DFT results

monoclinic Ga2SeS (Pm)
functional: HSE12s
remark: doubtful
mean electron effective mass: 0.41 m_e

monoclinic MgCdZnS3 (Cm)
functional: HSE06
formation energy: -1.10 eV/atom

monoclinic Ru3Pt2Ag (Cm), (010) surface, t_film = 6.8 Å
functional: r2SCAN
density of states within about 0.2 eV of the Fermi level: 1.339 states/eV per atom

trigonal Pt2S2SeTe (P3m1)
functional: HSE06+D3(BJ)
density of states within about 0.4 eV of the Fermi level: 0.139 states/eV per atom

orthorhombic NbV3Mo2Si2 (Pmm2)
functional: optB88-vdW
remark: doubtful: it includes the strain energy of another functional's geometry
formation energy: -0.34 eV/atom

monoclinic SnGe3Si6 (Cm), neutral Si vacancy (site 6 of 6), periodic cell with 30 atoms
functional: WC
remark: doubtful
net spin moment of the cell: 0.489 μB
largest spin moment on one atom: 0.033 μB

orthorhombic Y5PtSe4 (Fmmm), substitutional S on the Se site (site 1 of 2), 1 out of 12
functional: r2SCAN
substitution energy: -0.41 eV

Ti2SnN (P63/mmc)
functional: PET-OMAD-S (machine-learned potential)
bulk modulus: 140 GPa

SnPb5S3TeSe2 (Cm)
functional: PBEsol
onset of strong absorption (10 per μm): 1.106 eV
reflectance at 589 nm: 58.73 %
refractive index at 589 nm: 5.650
extinction coefficient at 589 nm: 3.245
refractive index at 193 nm: 1.143
extinction coefficient at 193 nm: 1.546

tetragonal NbPt8 (I4/mmm), (001) surface, t_film = 5.9 Å
functional: r²SCAN+SOC
work function: 5.28 eV

rhombohedral La2O3 (R-3c)
functional: MACE-MPA-0 (machine-learned potential)
volume: 17.8 Å³/atom
measured: La2O3 (Ia-3): volume 18.62 Å³/atom (diffraction)

NiSbTe (P213)
functional: LDA
computed band gap: 0.00 eV